- CsCl-type AlIr, (001) in-plane biaxial strain of -0.5%: GGA-PBEsol (remark: doubtful) average DOS within approximately ±0.2 eV of the Fermi level 0.245 states/eV per atom, avg. Fermi velocity v$_F$ 3.819 10⁵ m/s
- cubic BeNi [Pm-3m]: GGA-PBEsol average DOS within approximately ±0.2 eV of the Fermi level 0.467 states/eV per atom, avg. Fermi velocity v$_F$ 4.261 10⁵ m/s, G$_H$ 99.81 GPa, VRH-averaged elastic modulus E 256.2 GPa, single-crystal elastic constant C11 270.0 GPa, single-crystal elastic constant C12 160.5 GPa [lab value: Young's modulus 186 GPa]